Simulation summary

We ran GGA-PBEsol on tetragonal Ti₂Cu₃ (I4/mmm) and found that its volume is 13.4 Å³/atom. Experimentally, Ti2Cu3 (I4/mmm) has a volume of 13.77 Å³/atom (diffraction).

We ran r²SCAN on orthorhombic MgCd₂Zn₂S₅ (Imm2) and found that its volume is 22.4 Å³/atom.

When orthorhombic NiPtAl (Pnma) is calculated with EAM (force field), the volume is 13.6 Å³/atom.

We ran HSE06+D3 on Sn3GeS4Se4 (Pm) and found that its volume is 24.2 Å³/atom.

We ran r²SCAN+D3(BJ)-ATM on BiSb2GaTe6 (Cm) and found that its volume is 33.3 Å³/atom.

When hexagonal PtSe (P6₃/mmc) is calculated with mBEEF, the volume is 18.0 Å³/atom.

When orthorhombic Zr₂AlSi₂ (Immm) is calculated with PET-OMAD-S (machine-learned potential), the volume is 16.9 Å³/atom.

When tetragonal Ag₂CuSbSe₄ (I-42m) is calculated with MACE-MPA-0 (machine-learned potential), the volume is 26.8 Å³/atom.

When Si4CGe3 (Cm) is calculated with MACE-MPA-0 (machine-learned potential), the volume is 18.4 Å³/atom.

We ran GGA-PBEsol on Pd3AgZn (C2/m) and found that its volume is 14.6 Å³/atom.

When monoclinic BeHg₄Te₅ (Cm) is calculated with PET-OMAD-S (machine-learned potential), the volume is 32.1 Å³/atom.

We ran SevenNet-l3i5 (machine-learned potential) on PdNi2Si4 (R-3m) and found that its volume is 13.8 Å³/atom.

We ran r²SCAN on monoclinic Bi₂Ge₂O₇ (C2/m) and found that its volume is 14.7 Å³/atom.

When Np (Pnma) is calculated with GGA-PBEsol, the volume is 17.6 Å³/atom. When it is measured, the volume is 19.22 Å³/atom (diffraction).

We ran GGA-PBEsol on tetragonal VHfTaC₃ (I4mm) and found that its volume is 10.7 Å³/atom.

We ran r²SCAN-L on Ge2TeS3 (C2) and found that its volume is 27.2 Å³/atom.

We ran GGA-PBEsol on KLi2LaI6 (R3) and found that its volume is 37.2 Å³/atom.

We ran GGA-PBEsol on Pt2AuSn4 (R-3m) and found that its volume is 21.7 Å³/atom.

When trigonal MoVC₂ (P-3m1) is calculated with PET-OMat-S (machine-learned potential), the volume is 9.9 Å³/atom.

When tetragonal Cd₅S₂Se₃ (I-4m2) is calculated with PET-OMAD-S+D3(BJ) (machine-learned potential), the volume is 25.9 Å³/atom.

When Zr2Zn3Sn3 (Pmmm) is calculated with r²SCAN, the volume is 19.7 Å³/atom.

We ran PET-OMAD-S (machine-learned potential) on triclinic AgZnInS₃ (P1) and found that its volume is 22.2 Å³/atom.

When monoclinic In₂AlGaSSe₃ (Pm) is calculated with r²SCAN+D3(BJ), the volume is 26.1 Å³/atom.

When triclinic Pd₂Ga (P-1) is calculated with r²SCAN+D3(BJ), the volume is 14.4 Å³/atom. As measured, Pd2Ga (Pnma) has a volume of 14.54 Å³/atom (diffraction).

When K5LiSb2 (R-3m) is calculated with GGA-PBEsol, the volume is 36.9 Å³/atom.

When orthorhombic BaSr₃Sb₄O₁₄ (Amm2) is calculated with GGA-PBEsol, the volume is 14.4 Å³/atom.

When tetragonal PtGaSi (P4/nmm) is calculated with r²SCAN, the volume is 16.6 Å³/atom.

When rhombohedral Zr₆GaO (R-3) is calculated with SevenNet-0 (machine-learned potential), the volume is 20.0 Å³/atom.

We ran PBEsol+D3 on monoclinic Sb₂Te₂Se₃ (C2/m) and found that its volume is 27.8 Å³/atom.

When cubic Ti₃Se (Pm-3n) is calculated with HSE, the volume is 15.5 Å³/atom.

When rhombohedral CsCO₃ (R-3c) is calculated with r²SCAN, the volume is 23.6 Å³/atom.

We ran EAM (force field) on tetragonal Pt₅NiCu₄ (P4/mmm) and found that its volume is 12.8 Å³/atom.